First-principles data

## wurtzite boron phosphide
HSE06 hybrid DFT results
theoretical smallest direct gap: 3.635 eV
observed: BP (F-43m): smallest direct gap 4.25 eV (film, photo- and electroreflectance)

## quartz (silica) in P3_221, #154, biaxial ε_∥ = -3%, (0001) plane
PET-MAD-S 1.6 (machine-learned potential) results
atomic volume: 12.0 Å³/atom
observed: unstrained SiO2 (P3221): volume 12.56 Å³/atom (298 K, diffraction)

## TaHfC2 in P-6m2
PET-MAD-S 1.6 (machine-learned potential) results
atomic volume: 12.4 Å³/atom

## PbZnSe2 in P3m1, #156
rev-vdW-DF2 results
remark: doubtful
electron effective mass: 0.41 mₑ

## ordered In0.25Ga0.5Al0.25Sb in Cm, #8
PET-OMAD-S (machine-learned potential) results
remark: without LO-TO splitting
top zone-centre optical mode: 306 cm^-1

## CaCdPb in P-62m, #189
DFT (PBEsol) results
atomic volume: 27.0 Å³/atom

## lanthanum niobate in P-4m2, #115, with the lattice vectors of LuNbO4
DFT (PBE) results
remark: without LO-TO splitting
top zone-centre optical mode: 704 cm^-1
observed: LaNbO4 (C2/c): highest zone-centre phonon 803 cm⁻¹ (at room temperature, by Raman spectroscopy, on a polycrystal)

## InHgAsS3 in Cc, +1.5% biaxial strain in the (001) plane
DFT (PBE) results
harmonic mean of the directional hole effective masses: 0.583 mₑ
strain energy per atom: 0.436 meV per atom
average in-plane stress (tensile positive): 0.215 GPa

## VPtS4 in P2/m, at 1 GPa
PBE+D3(BJ) results
density of states N(E) averaged over approximately E_F ± 0.2 eV: 0.425 states/eV per atom
spin polarization around the Fermi energy: 73.89 %
maximum site-projected spin moment: 1.139 Bohr magnetons

## MgZnSiO4 in I2_12_12_1, #24, +1% uniaxial deformation along [010]
MACE-MPA-0 (machine-learned potential) results
atomic volume: 11.8 Å³/atom

## MgIr6Ga6 in P6/mmm, #191, at 8 gigapascals
MACE-MPA-0 (machine-learned potential) results
atomic volume: 15.5 Å³/atom

## Ga2AlP3 in Cmc2_1, #36, (100) in-plane biaxial strain of +2.4%, no out-of-plane cell relaxation
HSE06@PBE results
theoretical smallest direct gap: 2.319 eV

## Mg2AsI in R3m, #160, with the lattice vectors of Mg2AsBr
PBE+D3(BJ) results
remark: without LO-TO splitting
top zone-centre optical mode: 364 cm^-1

## ordered Sc0.8In0.2N in I4/mmm, #139, biaxial ε_∥ = +1.5%, (001) plane
DFT (PBEsol) results
remark: doubtful: the gap is so narrow that the bands may be inverted
electron effective mass: 0.25 mₑ

## PtMo3Te8 in Pmm2, #25
DFT (PBE) results
density of states N(E) averaged over approximately E_F ± 0.4 eV: 0.389 states/eV per atom

## cubic antiperovskite Ba3NBi
PET-OMAD-S (machine-learned potential) results
remark: without LO-TO splitting
top zone-centre optical mode: 106 cm^-1

## hcp cadmium, at 4.5 gigapascals
DFT (PBEsol) results
remark: doubtful: the cell may not be fully relaxed
density of states N(E) averaged over approximately E_F ± 0.2 eV: 0.289 states/eV per atom
Fermi-surface average of v_F: 11.45 10⁵ m/s

## TaNbAsP in Pc, +1.6% biaxial strain in the (010) plane
DFT (PBE) results
strain energy per atom: 10.39 meV per atom
average in-plane stress (tensile positive): 6.152 GPa

## GaAlO3 in Cm, #8, biaxial ε_∥ = +1%, (001) plane
MACE-MPA-0 (machine-learned potential) results
atomic volume: 10.4 Å³/atom

## ordered In0.25Ga0.25Al0.5P in P3m1, #156, (0001) in-plane biaxial strain of +3%, no out-of-plane cell relaxation
PBE0 results
theoretical band gap: 2.30 eV

## alpha-SnO in P4/nmm, +3% biaxial strain in the (001) plane, other dimensions held
rev-vdW-DF2 results
mean NN distance: 2.277 angstrom
smallest first-neighbour distance of tin: 2.277 angstrom
maximum distance from Sn to its first-shell neighbors: 2.277 angstrom

## SnGeS2Se2 in Pm, +2.4% uniaxial strain along [001]
PBE+D3(BJ) results
strain energy per atom: 4.232 meV per atom
axial stress under uniaxial loading (tensile positive): 2.491 GPa

## ordered Cd0.2Zn0.8S in I-4m2, #119
PET-OMAD-S (machine-learned potential) results
formation energy per atom: -0.78 eV/atom

## CaHfAu10 in P6/mmm, #191, with the lattice vectors of CaHfPd10
DFT (PBEsol) results
density of states N(E) averaged over approximately E_F ± 0.4 eV: 0.431 states/eV per atom

## hexagonal iron telluride in P6_3/mmc, #194
PW91 results
magnetic moment per atom: 1.06 Bohr magnetons per atom

## Ge3Si5C5Sn3 in P3m1, #156, +2% uniaxial deformation along [1-100]
rev-vdW-DF2 results
density of states N(E) averaged over approximately E_F ± 0.4 eV: 0.151 states/eV per atom
strain energy per atom: 2.276 meV per atom
axial stress under uniaxial loading (tensile positive): 2.740 GPa

## GeSi5C6 in P3m1, #156, with the lattice vectors of SnSi5C6
DFT (PBEsol) results
theoretical smallest direct gap: 3.000 eV

## Na4SrSe2I2 in P4/mmm
DFT (PBEsol) results
electron effective mass: 0.27 mₑ

## NbWAl10 in P312, #149
LAK results
remark: doubtful: it includes the strain energy of another functional's geometry
formation energy per atom: -0.22 eV/atom

## Cs2ClBr in P4/mmm, -3% biaxial strain in the (001) plane
r2SCAN meta-GGA results
strain energy per atom: 8.979 meV per atom
average in-plane stress (tensile positive): -1.210 GPa

## chromium(III) chloride in R-3, #148, with the lattice vectors of CrBr3
r²SCAN+rVV10 results
lowest q = 0 optical phonon frequency ν_opt (minus sign if imaginary): 101.9 cm^-1

## Ge2SbInTe5 in P3m1, #156, P3m1-type order, 40% pairs of dissimilar atoms
rVV10 results
atomic volume: 31.1 Å³/atom